Computed values

Hf1 Pb1 S4 Tl2 in No. 15 by HSE06 → computed minimum direct energy gap 2.34 eV
C1 F1 K1 O3 Zn1 in No. 188 by r2SCAN → computed minimum direct energy gap 4.86 eV
Ca1 H5 La1 in No. 160 by r2SCAN → computed minimum direct energy gap 2.05 eV
SrP2 in P21/c by r2SCAN → computed minimum direct energy gap 1.28 eV [expt.: smallest direct gap 1.5 eV (UV-vis spectroscopy)]
B2 O3 in No. 43 by r2SCAN → computed minimum direct energy gap 7.19 eV
Sn3O4 in C2/m by HSE06 → computed minimum direct energy gap 2.54 eV
Na1 S2 Sn1 in No. 121 by r2SCAN → computed minimum direct energy gap 2.06 eV
Cl1 O4 Ta1 in No. 4 by r2SCAN+rVV10 → computed minimum direct energy gap 2.79 eV
Br8 Ga2 Pb1 in No. 12 by HSE06 → computed minimum direct energy gap 4.21 eV
As4 Ga4 Hg1 Se1 in No. 160 by HSE06 → computed minimum direct energy gap 0.99 eV
Br3 Sc1 in No. 148 by HSE06 → computed minimum direct energy gap 4.41 eV [expt.: optical gap 3.5 eV (p to d band edge, approximate, optical absorption)]
Ca1 Cl2 in No. 87 by HSE06 → computed minimum direct energy gap 7.19 eV, ρ 1.77 g/cm3, ΔE vs. competing phases 5 meV/atom [expt.: Ca1 Cl2 (Pnnm): band gap 10.5 eV (single crystal, XPS and quantum yield), density 2.1 g/cm³ (298 K)]
α-hexacelsian (BaAl₂Si₂O₈) by HSE06 → computed minimum direct energy gap 6.88 eV
In2 S1 Se2 in No. 9 by PBEsol → computed minimum direct energy gap 0.86 eV
La2O2Se in P-3m1 by HSE06 → computed minimum direct energy gap 3.62 eV
Sb1 Se2 Tl1 in No. 1 by HSE06 → computed minimum direct energy gap 1.45 eV [expt.: Sb1 Se2 Tl1 (monoclinic, P21): band gap 0.82 eV (single crystal)]
LiSrBi in P-6m2 by HSE06 → computed minimum direct energy gap 0.95 eV, ρ 5.55 g/cm3, ΔE vs. competing phases 105 meV/atom
Hf7O10F8 in P21/m by HSE06 → computed minimum direct energy gap 5.93 eV, computed band gap including spin-orbit coupling 5.80 eV, ρ 7.68 g/cm3, ΔE vs. competing phases 36 meV/atom
C1 F1 La1 N2 in No. 194 by HSE06 → computed minimum direct energy gap 3.87 eV
F3 Li7 Mn2 O6 in No. 12 by r2SCAN+U → computed minimum direct energy gap 3.04 eV
GaPO4 in C2221 by HSE06 → computed minimum direct energy gap 6.65 eV [expt.: GaPO4 (P3121): band gap 7.1 eV]
Mg1 P2 Zn2 in No. 164 by HSE06 → computed minimum direct energy gap 2.16 eV
Cs2 P2 Pt1 in No. 63 by HSE06 → computed minimum direct energy gap 1.71 eV
Mo1 Se1 Te3 W1 in No. 6 by HSE06 → computed minimum direct energy gap 1.52 eV, ρ 7.67 g/cm3
HfSe2 in R-3m by HSE06+D3 → computed minimum direct energy gap 2.15 eV, ρ 7.62 g/cm3, ΔE vs. competing phases 15 meV/atom [expt.: HfSe2 (1T, P-3m1): smallest direct gap 2.02 eV (reflectivity); HfSe2 (P-3m1): density 7.46 g/cm³]
Ga1 N2 P1 in No. 7 by HSE06 → computed minimum direct energy gap 3.83 eV, ρ 4.26 g/cm3
SmBiV2O8 in I-4m2 by PBEsol (remark: 4f levels left out) → computed minimum direct energy gap 3.17 eV
Ca1 Na1 Sb1 in No. 62 by HSE06 → computed minimum direct energy gap 1.84 eV
Bi1 Li1 Nb2 O7 in No. 39 by HSE06 → computed minimum direct energy gap 3.97 eV, computed band gap including spin-orbit coupling 3.76 eV, ρ 5.62 g/cm3, ΔE vs. competing phases 24 meV/atom
Al1 O4 Sb1 in No. 18 by HSE06 → computed minimum direct energy gap 4.08 eV, ρ 5.89 g/cm3
Fe2 O5 P1 in No. 15 by r2SCAN+U → computed minimum direct energy gap 0.60 eV
Ag1 Se2 Y1 in No. 19 by HSE06 → computed minimum direct energy gap 2.05 eV